According to PBE, intermetallic Li7Pb2 (Cmmm) has a N(E) within ~0.4 eV of EF of 0.204 states/eV per atom.
According to PET-OMAD-S (machine-learned potential), RbPb2Cl5 (I4/mcm) (at 3 GPa) has an average volume per atom of 24.7 Å³/atom.
According to PET-OMat-S (machine-learned potential), the silver chromium hafnium sulfide AgCrHfS4 (P2/m) has a ΔEf of -0.94 eV atom⁻¹.
At the PBE level, Ga5Al3N8 (Cm) (+2% uniaxial strain along [001], other dimensions held) shows a computed electronic band gap of 2.50 eV.
At the TPSS level, NaLaHf2O6 (Fm-3m) (remark: doubtful) shows a hole effective mass (harmonic mean over directions) of 1.505 m_0.
According to PBEsol, ordered Ta1.5Nb0.5O5 (Amm2) (+0.5% axial strain in the [100] direction) has a length of lattice vector a of 7.178 Å, a b of 7.142 Å, a unit-cell edge length c of 9.450 Å, a theoretical density of 5.455 g cm⁻³, a ⟨dNN⟩ of 1.867 Å and a d_min(Nb–first shell) of 1.855 Å.
At the PBEsol level, the niobium rhenium phosphide NbReP (Pnma) (in the NbMnP lattice) shows a N(E) within ~0.4 eV of EF of 0.721 states/eV per atom.
According to r²SCAN+D4, the cesium potassium sulfide CsKS (F-43m) has a ΔEf of -1.22 eV atom⁻¹.
According to PBEsol, ordered MgGe0.5Si0.5N2 (P21) (biaxially strained by -1% in the (010) plane) has a hole effective mass (harmonic mean over directions) of 1.619 m_0, a strain energy Es of 2.694 meV/atom and an average in-plane stress (tensile positive) of -3.783 GPa.
At the LDA level, ordered InSb0.25P0.75 (P-43m) (in the In4SbAs3 lattice) shows a ⟨dNN⟩ of 2.638 Å and a P-site bond length averaged over the 4 nearest neighbours of 2.618 Å.
At the r²SCAN level, a 2D form of AgP2BiTe6 (remark: doubtful) shows an electron affinity χ of 4.53 eV.
According to PBE, ordered Sn0.375Si0.625 (C2/c) (-2.4% axial strain in the [100] direction) has an average volume per atom of 25.4 Å³/atom.
At the PBEsol level, ordered Sn0.5Si0.5O2 (Pnc2) shows a bulk modulus of 218 GPa.
According to LDA+SOC, Ga2BP3 (P3m1) has an electron effective mass m* of 0.38 m_0.
At the r²SCAN level, the copper chromium oxide Cu8CrO6 (P63cm) shows a computed k-mesh bandgap (can be wider than the actual bandgap, values under 0.1 eV given as 0) of 0.00 eV.
At the PBE0@PBE level, GaAl5P3As3 (P3m1) shows a computed electronic band gap of 2.67 eV.
At the PBEsol level, tetragonal dimolybdenum nitride (biaxially strained by +1% in the (001) plane) shows a computed electronic band gap of 0.00 eV. Measurements on unstrained Mo2N (phase not stated) find a band gap of 0 eV (a metal, no gap).
According to MACE-MPA-0+D3(BJ) (machine-learned potential), intermetallic Na2MgSn (P63/mmc) (+2% axial strain in the [0001] direction) has a frequency of the lowest Γ-point optical mode (negative values denote imaginary frequencies) of 52.07 cm-1.
According to EAM (force field), intermetallic FePt2Ni9 (P4/mmm) (-1% axial strain in the [001] direction) has a strain energy Es of 0.304 meV/atom and a uniaxial stress (tension positive) of -0.858 GPa.
At the PBE level, α-hafnium metal (+1.5% equibiaxial strain in (10-10), other strain components zero) (remark: without LO-TO splitting) shows a maximum zone-center phonon frequency (no LO-TO splitting) of 92 cm-1.
According to HSE06@PBE, lead dichloride (PbCl2) (P42/mnm) has a computed electronic band gap of 3.87 eV. In the lab, PbCl2 (orthorhombic, Pnma) shows a band gap of 4.86 eV (5 K, from n=1 and n=2 excitons, assumed hydrogenic, exciton series).
At the PBEsol level, Mn3ISn2N (R3m) shows a ΔEf of 0.05 eV atom⁻¹.
According to PBE, the tantalum vanadium nitride Ta5VN3 (Cm) has an average volume per atom of 13.0 Å³/atom.
According to MACE-MPA-0 (machine-learned potential), Mn6IrPt (P-6m2) (remark: without LO-TO splitting) has a maximum zone-center phonon frequency (no LO-TO splitting) of 206 cm-1.
At the MS2 level, ordered Ga0.5Sc0.5N (R3m) (remark: doubtful: the cell isn't fully relaxed) shows an average volume per atom of 13.0 Å³/atom.
According to PBE, CuGaAsCl (I212121) (biaxially strained by -2.4% in the (100) plane) has a strain energy Es of 4.646 meV/atom, an average in-plane stress (tensile positive) of -1.310 GPa and a hole effective mass (harmonic mean over directions) of 0.935 m_0.
According to AM05, MgCdO2 (P3m1) has an isotropic shear modulus μ (Hill approximation) of 29.21 GPa, a Hill-averaged Young's modulus of 80.18 GPa, a C11 of 138.6 GPa, a C12 of 82.76 GPa and a C13 of 84.22 GPa.
According to vdW-DF2, rock-salt yttrium(III) phosphide (Fm-3m) has an average volume per atom of 24.2 Å³/atom. Experimentally, it has a volume of 22.69 Å³/atom (diffraction).
At the PBE0@PBE level, zinc monoxide (ZnO) (F-43m) shows a computed minimum direct band gap of 3.213 eV. In the lab, ZnO (F-43m) shows a band gap of 3.27 eV (zinc blende).
According to LDA, Hg3S2Te (P3m1) has a ΔEf of -0.17 eV atom⁻¹.
According to PET-OMat-S (machine-learned potential), GeSi2O6 (C222) (+1.6% uniaxial strain along [001], other dimensions held) has a strain energy Es of 1.982 meV/atom and a uniaxial stress (tension positive) of 2.643 GPa.
At the PBE level, the cobalt nickel silicide Co2NiSi6 (I4/mmm) (biaxially strained by +1.2% in the (001) plane) shows a N(E) within ~0.2 eV of EF of 0.254 states/eV per atom, a strain energy Es of 2.514 meV/atom and an average in-plane stress (tensile positive) of 2.376 GPa.